DFT results

Task: estimate the PET-MAD-S 1.6 (machine-learned potential) result for PbZn4SeTe4 (R3m).
Answer: V/N 30.2 Å³/atom

Q: What does PBEsol give for Ni3Pd2Co (C2) (uniaxial strain ε = -1% along [001])?
A: The V/N is 12.0 Å³/atom.

Task: estimate the PET-OMAD-S (machine-learned potential) result for MoTiHfN3 (P3m1).
Answer: V/N 10.2 Å³/atom

Task: estimate the PBE result for NiFe (P4mm) (started as P4mm).
Answer: V/N 11.4 Å³/atom
When NiFe (P4/mmm) is measured, the volume is 11.49 Å³/atom (diffraction).

Task: estimate the MACE-MPA-0 (machine-learned potential) result for Mn2LaGe2 (I4/mmm).
Answer: V/N 18.7 Å³/atom

Q: What does PET-OMat-S (machine-learned potential) give for Mg2AlNbO6 (R3) (R3 order with 23% unlike pairs)?
A: The V/N is 10.6 Å³/atom.

Task: estimate the PET-OMat-S (machine-learned potential) result for In2ScYN4 (Fmmm) (uniaxial strain ε = +1.5% along [010]).
Answer: V/N 13.2 Å³/atom

Q: What does rigid-ion Morse (force field) give for ordered Ba0.75Sr0.25O (Pm-3m) (uniaxial strain ε = +4.5% along [001])?
A: The V/N is 20.6 Å³/atom.

Task: estimate the PBE result for Sn3HfO8 (P2/m) (+1.2% biaxial strain parallel to (001)).
Answer: V/N 12.9 Å³/atom

Q: What does PET-OMAD-S (machine-learned potential) give for AgAu (R-3m)?
A: The V/N is 16.7 Å³/atom.

Q: What does SevenNet-l3i5 (machine-learned potential) give for GaB3As2Sb2 (P3m1) (uniaxial strain ε = -0.8% along [0001])?
A: The V/N is 17.9 Å³/atom.

Task: estimate the LDA result for Sn4C3Ge (P-43m).
Answer: V/N 18.2 Å³/atom